Computed values

r2SCAN run on inverse perovskite Ba3GeO (Pnma), (001) face, 7.4 Å film finished: VBM depth below vacuum = 1.81 eV
PET-OMat-S (machine-learned potential) run on Mg4ZrZn5 (P4/mmm) finished: elastic stiffness coefficient c44 = 45.64 GPa, Poisson's ratio (Hill) = 0.337
PBEsol run on La6SnSb (P4/mmm) finished: density of electronic states g(E) within roughly 0.4 eV on either side of the Fermi level = 1.167 states/eV per atom
PBEsol run on CrPd2Au (P4/mmm) finished: K0 = 183 GPa
PBEsol run on La4HfTi2O12 (R-3) finished: E_f = -3.52 eV/atom
HSE06+D3(BJ) run on Pt3TaTeSe7 (Pm), freestanding sheet, 1 layer (remark: doubtful: it includes the strain energy of another functional's geometry) finished: E_f = -0.31 eV/atom
PET-OMat-S+D3(BJ) (machine-learned potential) run on P4Se3S3 (P21) (remark: doubtful: it relaxed to a cell whose proportions differ from the given one's by over 8%) finished: GH = 14.10 GPa, E_VRH = 33.63 GPa, ω_max(Γ) of the simulation cell = 467.0 cm^-1, enthalpy of mixing ΔH_mix from the P21/c end members P2S3 and P2Se3 = 3.897 meV/atom, Poisson's ratio (Hill) = 0.193
r2SCAN run on CsYCdBr6 (P312), (11-20) face, 7.2 Å film finished: electron affinity χ = 3.09 eV
LDA run on Li3BiO4 (P2/c), neutral O vacancy (5-fold site), 32-atom cell, from the pure elements (remark: doubtful: it includes the strain energy of another functional's geometry) finished: defect formation energy = 2.66 eV
r2SCAN run on Sc5In2N7 (C2/m), Mg substituting for Sc (site 1 of 3), 1 in 10 finished: lattice parameter a = 10.62 Å, lattice parameter b = 3.222 Å, c = 9.673 Å, mean distance between the dopant and its 6 nearest neighbours = 2.276 Å, change in average atomic volume = -0.499 %
HSE06 run on InS (Pnnm), C substituting for S, 6.25% C finished: lattice parameter a = 5.011 Å, lattice parameter b = 10.45 Å, c = 3.932 Å, mean distance between the dopant and its 3 nearest neighbours = 2.226 Å, change in average atomic volume = 0.718 %
PBEsol run on Ge2N2S (Cmc21) (remark: doubtful) finished: reciprocal of the direction-averaged inverse hole effective mass = 0.961 m₀
PBEsol run on CaLa2SnO (P4/mmm), neutral Ca vacancy, 30-atom cell, from the pure elements finished: defect formation energy = 0.38 eV
PBEsol run on Sr2P2O7 (C2/m) finished: lattice parameter a = 7.147 Å, lattice parameter b = 9.602 Å, c = 4.770 Å, calculated density = 3.594 g cm⁻³, nearest-neighbor distance averaged over all atoms = 1.707 Å, lattice parameter β (conventional cell) = 99.71 °; vs experiment: Sr2P2O7 (α, Pna21): density = 3.65 g/cm³ (X-ray)
r2SCAN run on Ta5NbMo6 (Immm), neutral antisite Nb on the Ta sublattice (site 2 of 3), 24-atom cell finished: mean outward displacement of first-shell atoms from the defect site = -0.003 Å, displacement d_max of the most displaced host atom = 0.009 Å
r2SCAN run on Al4P2AsSb (P3m1), (11-20) face, 6.0 Å film finished: electron affinity χ = 4.41 eV
N12-SX run on 3R-AgInO2, substitutional Sc on the Ag site, 1 in 7 finished: calculated maximum bandgap in the neighbourhood of the Fermi energy = 1.299 eV, calculated HOMO-LUMO gap = 0.438 eV; vs experiment: undoped AgInO2 (3-layer polytype, R-3m): band gap = 2.05 eV (powder, diffuse reflectance)
PBEsol run on ScNi6P4 (P-6m2), neutral antisite Ni on the P sublattice (9-fold site), 33-atom cell finished: density of electronic states g(E) within roughly 0.4 eV on either side of the Fermi level = 0.683 states/eV per atom, DOS spin polarization near EF = -5.46 %, net spin magnetization integrated over the cell = 0.270 μ_B, largest single-site spin moment (m_max) = 0.194 μ_B
PBEsol run on ThFe2Ge2 (I4/mmm), (101) face, 11.3 Å film finished: specific surface energy = 1.91 J m⁻²
PBEsol run on In2AlPAs2 (P1) finished: lattice parameter a = 4.157 Å, lattice parameter b = 7.181 Å, c = 10.98 Å
r2SCAN+D3(BJ)-ATM run on KAg2VO4 (I-42m), (100) face, 11.6 Å film finished: electron affinity χ = 4.10 eV
HISS run on LaCuO3 (P21/c), (001) face, 12.5 Å film finished: electron affinity χ = 3.13 eV
BEEF-vdW run on Ba4SO3 (P-43m) finished: V/N = 30.4 A^3/atom
BEEF-vdW run on Mg2Pt4Pd2B, (101) film, about 9 Å thick ({111} on the underlying cubic axes), with Cd for the outermost Mg finished: calculated band gap = 0.00 eV
r2SCAN run on TaPt2 (Cmcm), (001) face, 9.5 Å film finished: density of electronic states g(E) within roughly 0.2 eV on either side of the Fermi level = 0.524 states/eV per atom
PBEsol run on Ta4Ir5Zn (P4/mmm), (110) face, 8.1 Å film finished: E_vac − EF = 4.75 eV
HSE06 run on MoPd2 (Cmcm), (100) face, 16.4 Å film finished: density of electronic states g(E) within roughly 0.2 eV on either side of the Fermi level = 0.517 states/eV per atom
r2SCAN run on wurtzite CdSe (P63mc), substitutional Sn on the Se site, 1 in 18 finished: ΔE_sub = 3.70 eV
PBEsol+SOC run on B1 NpTe finished: magnetic moment = 1.90 μB/atom
HSE12 run on Sc2TiRu3Si3 (Amm2), (010) face, 5.8 Å film (remark: doubtful: it includes the strain energy of another functional's geometry) finished: specific surface energy = 2.50 J m⁻²
OFR2 run on RhPd3Ge4 (Pm), neutral Pd interstitial, 32-atom cell, from the pure elements (remark: doubtful: it includes the strain energy of another functional's geometry) finished: defect formation energy = 0.84 eV
r2SCAN run on MgNi5Te6 (P-31m) finished: V/N = 19.5 A^3/atom